First-principles data

Compound	Symmetry	Case	Method	Remark	Result	experimental value
TiWO4	I-4m2	-	PET-MAD-S 1.6 (machine-learned potential)	without LO-TO splitting	highest optical phonon frequency at Γ 617 cm-1	-
TlReS4	I41/amd	at 3 GPa	HSE06@PBE	-	calculated VBM–CBM gap 1.12 eV	-
K3GaO3	C2/m	-	MACE-MPA-0+D3(BJ) (machine-learned potential)	-	formation energy from the elements -1.83 eV per atom	-
Ga4Al4P3As5	Pm	-	PBEsol	-	formation energy from the elements -0.40 eV per atom	-
rock-salt InSb	Fm-3m	+1% uniaxial strain along [111]	PET-MAD-S 1.6 (machine-learned potential)	without LO-TO splitting	highest optical phonon frequency at Γ 98 cm-1	unstrained InSb (zinc blende, F-43m): highest zone-centre phonon 180 cm⁻¹ (Raman spectroscopy)
MoSeTe	P6_3mc	pressurized to 2 GPa	rev-vdW-DF2	-	calculated VBM–CBM gap 0.53 eV	-
Hf5CN4	R-3m	-	PET-MAD-S 1.6 (machine-learned potential)	-	formation energy from the elements -1.78 eV per atom	-
NbGa3	I4/mmm	-	r2SCAN	-	volume per atom 15.7 A^3/atom	volume 15.69 Å³/atom (diffraction)